| Compound | Space group | System | experiment | Method | Remark | Result |
|---|---|---|---|---|---|---|
| HfTiV2O8 | Pm, #6 | (010) biaxial strain, ε = +2.4% | - | r2SCAN | doubtful: it includes the strain energy of another functional's geometry | strain energy per atom 6.520 meV per atom |
| Sr2ZrTiO6 | Amm2 | started as Amm2 | - | r2SCAN | without LO-TO splitting | highest Γ-point phonon frequency 775 cm^-1 |
| Sr2V3O9 | Cc, #9 | - | - | PBE+U | - | calculated gap between occupied and unoccupied bands at the sampled k-points (may overestimate the band gap, reported as 0 below 0.1 eV) 1.74 eV |
| β-HfNCl | - | (0001) in-plane biaxial strain of +1.5%, no out-of-plane cell relaxation | - | PBE+D3(BJ) | - | static k value 11.0 |
| GeWO5 | Amm2, #38 | - | - | PET-OMat-S (machine-learned potential) | - | V/N 13.0 Å³/atom |
| Pb2NbRuO6 | P4/mmm, #123 | (001) biaxial strain, ε = -2.25% | - | PBE | - | out-of-plane strain normal to (001) 1.495 % |
| Zn2SnSiO6 | R3 | +2.4% biaxial strain in the (0001) plane | - | GW (G₀W₀@PBEsol) | - | calculated band gap Eg 3.66 eV |
| TiWO5 | Pmn21, #31 | (100) biaxial strain, ε = -0.75% | - | PET-OMat-S (machine-learned potential) | - | V/N 13.4 Å³/atom |
| HgS | P63mc, #186 | (10-10) biaxial strain, ε = -1.5% | unstrained HgS (F-43m): volume = 25.05 Å³/atom (diffraction) | Stillinger-Weber (force field) | - | V/N 24.8 Å³/atom |
| CoCu2 | P-3m1 | - | - | PBEsol | - | V/N 11.0 Å³/atom |
| M'-YTaO4 | - | +0.5% axial strain in the [010] direction | - | PBE | - | d_max from O to its first coordination shell 2.001 Å; avg. transverse strain εT -0.095 % |
| Mo | Im-3m, #229 | - | volume = 15.59 Å³/atom (diffraction) | PBE | - | V/N 15.9 Å³/atom |